formula & symmetry & case & theory & remark & result & expt. \\
\hline
ordered AlP₀.₅As₀.₅ & Ima2, orthorhombic & - & PET-OMAD-S (machine-learned potential) & - & ΔEf -0.49 eV atom⁻¹ & - \\
SnFe₄Ti₂C & P4/mmm, tetragonal & at 2.5 GPa & LDA & without LO-TO splitting & highest Γ-point phonon frequency 376 cm-1 & - \\
GaAuLi₂ & F4̄3m, cubic & at 5 GPa & PET-OMAD-S (machine-learned potential) & - & V/N 13.5 Å³/atom & GaAuLi2 (F-43m) at ambient pressure: volume = 14.81 Å³/atom (diffraction) \\
Ti₃SeS₂ & Cm, monoclinic & +1.6% uniaxial strain along [100], other dimensions held & CHGNet 0.3.0 (machine-learned potential) & - & total energy per atom referenced to zero strain 1.909 meV per atom; σ (uniaxial, tension positive) 2.517 GPa & - \\
YSc2AlN4 & I-4m2 & - & PBE & - & directional harmonic mean hole mass ⟨1/mh*⟩⁻¹ 0.336 m₀ & - \\
PdTe2 & Pa-3 & - & rev-vdW-DF2 & - & ΔEf -0.30 eV atom⁻¹ & PdTe2 (P-3m1): formation enthalpy = -0.2617 eV/atom (298.15 K, solution calorimetry) \\
Ga₃AlLi₄O₈ & P1, triclinic & -1.2% biaxial strain in the (001) plane & PET-OMAD-S+D3(BJ) (machine-learned potential) & - & V/N 10.2 Å³/atom & - \\
sphalerite (zinc(II) sulfide) & - & -1.5% biaxial strain in the (110) plane & PET-OMat-S (machine-learned potential) & - & V/N 19.8 Å³/atom & unstrained ZnS (F-43m): volume = 20.51 Å³/atom (diffraction) \\